DFT results

According to SCAN, Ga2Sb (space group P63/mmc) (-1.2% uniaxial strain along [0001]) has a calculated band gap of 0.0 eV.

According to HSE06, fergusonite LuNbO4 (space group C2/c, #15) has a calculated band gap of 5.3 eV.

At the LDA level, Al4P2AsSb (space group R3m, #160) (at 2 gigapascals) (remark: doubtful: the gap is so narrow that the bands may be crossed or inverted) shows a calculated band gap of 0.1 eV.

At the TPSSh level, CaV2O6 (space group C2/m) (+1% uniaxial strain along [001]) shows a calculated band gap of 3.9 eV.

At the DSH level, BaSiF6 (space group R-3m, #166) shows a calculated band gap of 13.9 eV.

At the BEEF-vdW level, ZrSnO4 (space group I4_1/amd, #141) shows a calculated band gap of 2.6 eV.

At the r²SCAN level, tetragonal copper nitroprusside (FeCuC5N6O) (-1.2% isotropic strain within the (001) plane) shows a calculated band gap of 2.0 eV.

According to HSE06, FrLi3S2 (space group P-3m1, #164) has a calculated band gap of 3.5 eV.

According to HISS, Sr2GeO4 (space group Fddd, #70) has a calculated band gap of 6.1 eV.

At the r²SCAN level, Sr2AlNbO6 (space group I4/m, #87) (uniaxially strained by +1.2% along [110]) (remark: doubtful) shows a calculated band gap of 3.4 eV.

At the DD-RSH-CAM level, Cs3SeO4F (space group P-43m) shows a calculated band gap of 9.1 eV.

At the HSEsol level, Hg2ZnSe3 (space group P3m1, #156) (at 8 gigapascals) shows a calculated band gap of 0.5 eV.

At the r²SCAN level, In2Ga3P3Sb2 (space group R3m, #160) shows a calculated band gap of 0.0 eV.

According to HSE06, CuRhS2 (space group R-3m) has a calculated band gap of 1.7 eV.

At the r²SCAN+D3(BJ) level, BSe (space group R-3m, #166) shows a calculated band gap of 2.1 eV.

According to PBEsol0, Rb4STe (space group R-3m) has a calculated band gap of 3.3 eV.

According to AK13, PdSeO3 (space group P2_1/m, #11) (-1.6% isotropic strain within the (001) plane) has a calculated band gap of 1.3 eV. In experiments on PdSeO3 (P21/m), the optical gap is 2.71 eV (nanostructure, 2 layers, UV-vis absorption).

At the HSE06 level, Cs2GaCl5 (space group I4mm, #107) shows a calculated band gap of 4.9 eV.

According to LDA, Cs2NaZnF6 (space group Fm-3m) (at 16 GPa) has a calculated band gap of 0.0 eV.

According to vdW-DF-cx, Rh4As4Te3S (space group Cm, #8) (fixed Rh4As4Se3S cell) has a calculated band gap of 0.0 eV.

At the HSE06 level, LaMoO4 (space group C2/c, #15) (remark: doubtful) shows a calculated band gap of 1.0 eV.

At the LDA+SOC level, CaI2 (space group R-3m, #166) shows a calculated band gap of 3.0 eV. When CaI2 (P-3m1) is measured, the band gap is 6.0 eV.

According to mTASK, Sc2InAlN4 (space group Pm, #6) (uniaxially strained by +2% along [010]) has a calculated band gap of 2.8 eV.

According to HISS, hexagonal FeGe (space group P6/mmm, #191) (+3% equibiaxial strain in (10-10), other strain components zero) has a calculated band gap of 0.0 eV. In experiments on unstrained FeGe (hexagonal kagome (CoSn type), P6/mmm), the band gap is 0 eV (metallic, no gap).

According to revM06, Rb3SeO4H (space group P-43m, #215) has a calculated band gap of 4.9 eV.

At the MN15-L level, VW (space group R-3m, #166) (4/4 superlattice) shows a calculated band gap of 0.0 eV.

At the HSE06 level, AlB2N3 (space group Cmc2_1, #36) (+3% equibiaxial strain in (001), other strain components zero) shows a calculated band gap of 5.6 eV.

According to PBEsol, Al2InGa (space group P4/mmm) has a calculated band gap of 0.0 eV.

According to HSE06+D3(BJ), ZrS3 (space group P2_1/m, #11) (uniaxially strained by -3% along [010]) has a calculated band gap of 1.5 eV. As measured, unstrained ZrS3 (ZrSe3 type, P21/m) has an optical gap of 2.08 eV (single crystal, indirect exciton gap, E perpendicular to b, optical absorption).

At the LDA level, Sr5Sb2OTe (space group P4/mmm, #123) shows a calculated band gap of 0.7 eV.

At the r²SCANh level, CsRbPb2STe2 (space group Cm, #8) shows a calculated band gap of 1.5 eV.

At the HSEsol level, SnCd3Te4 (space group I-42m, #121) shows a calculated band gap of 1.2 eV.